Simulation summary

Crystal  Space group  Case  Theory  Remark  Result  experiment
BrO4Pr3  Cmcm, No. 63  -  r2SCAN+rVV10  -  modulus of rigidity 31 GPa; Young's modulus (Y) 85 GPa  -
Cs2O6S2  P63mc, No. 186  -  r2SCAN  -  V/N 20.4 Å³/atom  volume 20.19 Å³/atom (diffraction)
Ga3Mn2  P4/m, No. 83  (210) slab  r2SCAN  -  WF 4.53 eV  -
CdMg14O16Zn  P4/mmm, No. 123  -  r2SCANh  without LO-TO splitting  maximum zone-center phonon frequency (no LO-TO splitting) 660 cm-1  -
S2Sc2Te  Immm, No. 71  -  AMSET without the carriers' screening of phonons (r2SCAN's bands fitted to HSE06's, with spin-orbit coupling)  -  electron mobility at 600 K (AMSET) 16 cm²/(V s); (S²σ)_max (n-type, T = 600 K, AMSET) 12.2 μW/(cm K²); n-type Seebeck coefficient S (10¹⁹ cm⁻³, 600 K, AMSET) -376 μV K⁻¹; maximum n-type thermoelectric figure of merit at 600 K for an assumed κL 0.40; second-best-axis μn at 600 K computed with AMSET 16 cm²/(V s); 1/τ_POP (electrons, pure crystal, 600 K) 161.9 per ps  -
P4Ru6Zr  P-6m2, No. 187  (21-31) slab  r2SCAN  -  specific surface energy 2.21 J m-2  -
FeO  C2/c  temperature: 300, grain: 1  Boltzmann equation in the hybrid HSE06  without scattering by spins  average lattice thermal conductivity at 300 K from the Boltzmann transport equation (HSE06) 8.15 W/mK; min. principal κL (300 K, BTE, HSE06) 6.10 W/mK; max-to-min anisotropy ratio of the phonon thermal conductivity at 300 K from HSE06 BTE calculations 1.54; average lattice thermal conductivity at 300 K for a grain size of 1 nm (BTE, HSE06) 1.53 W/mK  FeO (wustite, Fm-3m): thermal conductivity 10 W/(m K) (296 K)
Ca3P4Si2  P21/c, No. 14  -  derived from AMSET without the carriers' screening of phonons (r2SCAN's bands fitted to HSE06's, with spin-orbit coupling), and from the phonons' Boltzmann equation (r2SCAN+rVV10)  -  peak p-type ZT at 600 K with the lattice thermal conductivity scaled from 300 K 0.072  -
Fe2Ga3Mn4  C2/m, No. 12  -  r2SCAN  -  bulk modulus K 109 GPa  -
Al2Ga2Mn3  I4/mmm, No. 139  -  time-dependent r2SCAN  -  TDDFT principal electron energy-loss peak position 17.2 eV  -
Bi2O6W  Aea2, No. 41  -  HSEsol  -  theoretical min. direct gap 3.21 eV; theoretical band gap in the presence of spin-orbit coupling 3.20 eV; mass density 9.51 g/cm^3; formation energy ΔEcp relative to the most competing phases -42 meV per atom  Bi2O6W (Pca21): density 9.5 g/cm³
double perovskite Ba2MnO6Re  -  -  r2SCAN  -  net magnetization 0.40 μB per atom  saturation moment per atom 0.391 μB
Br4ITa  Pmmn, No. 59  -  HSEsol  -  theoretical VBM–CBM gap 2.95 eV  -
S3Zr  P21/m, No. 11  (001) slab  r2SCAN+D4  -  ionization potential 6.30 eV  -
sulvanite-type Cu3Se4V  -  -  ensemble Monte Carlo (on r2SCAN's valleys corrected by HSE06)  -  percentage fall in electron velocity from its maximum on doubling the field 6 %; electron peak velocity v_peak 0.18 10⁷ cm/s; applied field needed to bring electrons to 90% of their highest drift velocity 140 kV/cm; longitudinal electron mobility (∥ E, Monte Carlo) 23 cm²/(V s); ensemble-averaged electron energy at a field strength of 20 kV/cm 0.046 eV; electron ⟨v⟩ over the first 50 nm travelled at F = 20 kV/cm 0.04 10⁷ cm/s  -
stannite CuGaSe4Zn2  -  -  a model fitted to full electron-phonon transport (PBEsol, on bands fitted to HSE06's, with spin-orbit coupling)  -  highest direction-averaged hole power factor (PF), modeled by a fit to full matrix elements 12 μW/(cm K²)  -
Cu4Fe5  I4/mmm, No. 139  -  r2SCAN  -  formation energy from the elements 0.13 eV/atom  -
CaCl2  Pbcn, No. 60  -  r2SCAN  -  bulk modulus K 32 GPa  -
C5Ta5Zr  C2/m, No. 12  -  PBEsol  -  mass density 13.25 g/cm^3; formation energy ΔEcp relative to the most competing phases 34 meV per atom; density of states at the Fermi level 0.30 per eV per atom  -
B2MgO4  Pbcn, No. 60  -  r2SCAN  -  theoretical VBM–CBM gap 5.89 eV  -
Ba2O5Se  Pnma, No. 62  -  HSE06+D3  -  theoretical min. direct gap 4.84 eV; theoretical band gap in the presence of spin-orbit coupling 4.84 eV; mass density 5.99 g/cm^3; formation energy ΔEcp relative to the most competing phases 35 meV per atom  -
Li6NbTaTe8  P-4m2, No. 115  -  r2SCAN  -  net magnetization 0.00 μB per atom  -
InNaNbO12P3  R-3, No. 148  -  r2SCAN  -  formation energy from the elements -2.49 eV/atom  -
Br4Ca  P-1, No. 2  -  r2SCAN  -  net magnetization 0.00 μB per atom  -